DFT (r2SCAN) gives MoCu (P4/mmm) a mean atomic volume of 14 Å³/atom.
rev-vdW-DF2 gives Zr2TiN3 (P-3m1) a mean atomic volume of 11 Å³/atom.
DFT (LDA) gives AsSb3 (Cm) (+1% biaxial strain in the (100) plane) a mean atomic volume of 28 Å³/atom.
PBE+D4 gives Ga2NAs (P-4m2) a mean atomic volume of 17 Å³/atom.
DFT (PBEsol) gives CuBiTe2 (P3m1) a mean atomic volume of 32 Å³/atom.
PET-MAD-S 1.6+D3(BJ) (machine-learned potential) predicts that wurtzite GaN (P6_3mc) (+1% biaxial strain in the (0001) plane) has a mean atomic volume of 11 Å³/atom. When unstrained GaN (P63mc) is measured, the volume is 11.52 Å³/atom (diffraction).
DFT (LDA) gives RbTiOSe (Pmm2) a mean atomic volume of 24 Å³/atom.
PET-MAD-S 1.6 (machine-learned potential) predicts that HfTiZr2S8 (C222) has a mean atomic volume of 23 Å³/atom.
PET-MAD-S 1.6+D3(BJ) (machine-learned potential) gives Ta2O5 (Cmmm) (-0.5% biaxial strain in the (100) plane) a mean atomic volume of 14 Å³/atom. When unstrained Ta2O5 (Pmmm) is measured, the volume is 12.73 Å³/atom (diffraction).
DFT (PBEsol) predicts that α-Ta5Si3 (I4/mcm) (-0.5% biaxial strain in the (110) plane) has a mean atomic volume of 16 Å³/atom. Experimentally, unstrained Ta5Si3 (I4/mcm) has a volume of 15.44 Å³/atom (diffraction).
DFT (r2SCAN) predicts that Ni2Ge (P6_3/mmc) (at 20 GPa) has a mean atomic volume of 11 Å³/atom.
revPBE+D3 gives beta-BiI (C2/m) (+4.5% biaxial strain in the (001) plane) a mean atomic volume of 44 Å³/atom. Experimentally, unstrained BiI (C2/m) has a volume of 39.78 Å³/atom (diffraction).
MACE-MPA-0 (machine-learned potential) gives L21 Ni2MnGa (+4.5% biaxial strain in the (111) plane) a mean atomic volume of 13 Å³/atom.
DFT (PBE) gives InGaN2 (I-42d) a mean atomic volume of 14 Å³/atom.
DFT (PBEsol) predicts that W3MoO12 (Pmm2) (+1.5% uniaxial strain along [010]) has a mean atomic volume of 14 Å³/atom.
DFT (PBE) predicts that Ga3AlP3As (Amm2) (+2.4% uniaxial strain along [100]) has a mean atomic volume of 22 Å³/atom.
DFT (LDA) gives TiMo3N2 (Imm2) (-1% biaxial strain in the (001) plane) a mean atomic volume of 11 Å³/atom.
PET-OMAD-S (machine-learned potential) predicts that Pb2ZrSnO6 (P4mm) (-3.6% uniaxial strain along [001]) has a mean atomic volume of 14 Å³/atom.
DFT (PBEsol) gives Li4Hg2SiGeO8 (Pm) a mean atomic volume of 12 Å³/atom.
PBE+D3 gives Cu2NI (C2) a mean atomic volume of 20 Å³/atom.
MACE-MPA-0+D3(BJ) (machine-learned potential) gives GaAl3N4 (P-4m2) (at 20 GPa) a mean atomic volume of 10 Å³/atom.
DFT (PBE) predicts that GaAlP2 (P3m1) (at 1.5 GPa) has a mean atomic volume of 20 Å³/atom.
AM05 gives ThCoGa4 (Cmcm) (-4.5% uniaxial strain along [001]) a mean atomic volume of 17 Å³/atom.
DFT (r2SCAN) predicts that W3CrO12 (Cm) (at 5 GPa) has a mean atomic volume of 13 Å³/atom.
DFT (r2SCAN) gives Sc3GaAlN5 (I4mm) (+0.75% biaxial strain in the (001) plane) a mean atomic volume of 11 Å³/atom.
Stillinger-Weber (force field) gives CdZnSe2 (Cm) (-1.6% biaxial strain in the (001) plane) a mean atomic volume of 25 Å³/atom.
DFT (LDA) gives FeCoNi2 (Fm-3m) a mean atomic volume of 10 Å³/atom.
PET-MAD-S 1.6 (machine-learned potential) predicts that SeO2 (P42/mnm) has a mean atomic volume of 12 Å³/atom. Measurements on SeO2 (P42/mbc) find a volume of 14.58 Å³/atom (139 K, diffraction).
rev-vdW-DF2 predicts that Ge4S2SeTe (Pm) (Pm order with 44% unlike pairs) has a mean atomic volume of 24 Å³/atom.
EAM (force field) gives TiMoAl6 (P4/mmm) (remark: doubtful: it relaxed to a cell whose proportions differ from the given one's by over 8%) a mean atomic volume of 17 Å³/atom.
DFT (PBE) gives WTiO4 (Cmmm) (+3% uniaxial strain along [001]) a mean atomic volume of 11 Å³/atom.
DFT (PBEsol) gives perovskite KZnF3 a mean atomic volume of 13 Å³/atom. In experiments on it, the volume is 13.29 Å³/atom (diffraction).